1. K2SSe5Sn2 (space group P1): M06-2X calculated smallest direct gap 4.705 eV
2. Ruddlesden-Popper Ba2SnO4 (space group I4/mmm), +4.5% uniaxial strain along [100]: GW (G₀W₀@HSE06) calculated smallest direct gap 5.184 eV
3. InNO2Zn2 (space group Cmc2_1): sX-LDA calculated smallest direct gap 1.524 eV
4. Br6CdCsIn (space group P312): LDA calculated smallest direct gap 2.716 eV
5. CdS4Sc2 (space group P-42m), lattice parameters set to CdAl2S4 values: HSE03 calculated smallest direct gap 3.001 eV [experimental value: unstrained CdS4Sc2 (spinel, Fd-3m): band gap = 2.3 eV]
6. Al3As2InP2 (space group Amm2), +3.6% axial strain in the [100] direction: HSE06 calculated smallest direct gap 2.016 eV
7. α-PbO (space group P4/nmm), +1.6% uniaxial strain along [100], other dimensions held: rVV10 calculated smallest direct gap 2.038 eV [experimental value: unstrained PbO (P4/nmm): smallest direct gap = 2.84 eV (300 K, optical absorption)]
8. Ba2MgTe2F2 (space group P-4m2): PBEsol calculated smallest direct gap 2.329 eV
9. Ca4O5Sr (space group C2/m): vdW-DF3-opt2 calculated smallest direct gap 3.773 eV
10. Be2CdHgSe4 (space group I-4): PBEsol calculated smallest direct gap 1.305 eV
11. GaN4Sc2Y (space group Cmmm), biaxially strained by -1.6% in the (001) plane: WC calculated smallest direct gap 0.339 eV
12. wurtzite SZn, -2.4% axial strain in the [11-20] direction: DD-RSH-CAM calculated smallest direct gap 3.930 eV [experimental value: unstrained SZn (2H, P63mc): band gap = 3.91 eV (2 K, gap at Gamma)]
13. CuInTe2 (space group I-42d), -3% uniaxial strain along [100], other dimensions held: HISS calculated smallest direct gap 1.493 eV, energy relative to the unstrained cell 5.999 meV/atom, uniaxial stress, positive in tension -2.155 GPa [experimental value: unstrained CuInTe2 (I-42d): band gap = 0.96 eV]
14. Cu2GeHgS2Te2 (space group C2), biaxially strained by -2% in the (010) plane: HSE06 calculated smallest direct gap 0.693 eV, energy relative to the unstrained cell 4.342 meV/atom, mean in-plane stress, positive in tension -1.450 GPa
15. CSi2 (space group I-4m2), lattice parameters set to Ge2C values: HSE06 calculated smallest direct gap 0.863 eV
16. CuHg2GaSe4 (space group I-4), +2.25% shear strain between [110] and [001]: HSE06 calculated smallest direct gap 0.431 eV
17. Hg3MgTe5Zn (space group R3m), +2.4% axial strain in the [11-20] direction: HSE06 calculated smallest direct gap 0.460 eV
18. LaOPZn (space group P4/nmm): HSE06 calculated smallest direct gap 1.331 eV [experimental value: band gap = 1.5 eV (approximate)]
19. Cs3Li3P2 (space group R-3m): PBEsol+D3 calculated smallest direct gap 1.660 eV
20. AlBiGa2P2 (space group I-4m2), lattice parameters set to Ga2AlP2Sb values: HSE06 calculated smallest direct gap 0.692 eV
21. CaHfN2 (space group I4_1/amd): HSE12s calculated smallest direct gap 1.133 eV
22. Cl6Na2SnZn (space group R3): HSE06 calculated smallest direct gap 4.081 eV, hole mass (harmonic mean over directions) 1.754 m_e
23. AgI5Na4 (space group Immm): evGW0@r2SCAN calculated smallest direct gap 4.566 eV
24. S3Se2TeTi3 (space group R3): HISS (remark: doubtful) calculated smallest direct gap 0.696 eV
25. S4TiZr (space group P-3m1), -2.25% biaxial strain in (0001), no Poisson relaxation: HSE06+D3(BJ) calculated smallest direct gap 1.272 eV
26. Ga5NP4 (space group Imm2): B3LYP calculated smallest direct gap 1.519 eV
27. BrH4K5 (space group Immm), lattice parameters set to K5H4Cl values: HSE06 calculated smallest direct gap 4.704 eV
28. AlGaSSe (space group P3m1), -3% biaxial strain in (0001), no Poisson relaxation: HSE06+D3(BJ) calculated smallest direct gap 3.156 eV
29. alpha-quartz GeO2 (space group P3_121): HSE06 calculated smallest direct gap 5.571 eV [experimental value: band gap = 6.6 eV (hexagonal, quartz type)]
30. AgBrCl3RbTl2 (space group Pm), lattice parameters set to RbKTl2BrCl3 values: LDA calculated smallest direct gap 2.419 eV
31. Na2HgSiS4 (space group I-42m): HISS+SOC calculated smallest direct gap 3.474 eV, hole mass (harmonic mean over directions) 1.248 m_e
32. HfO6Sr2Zr (space group Pm): HSE06 calculated smallest direct gap 5.190 eV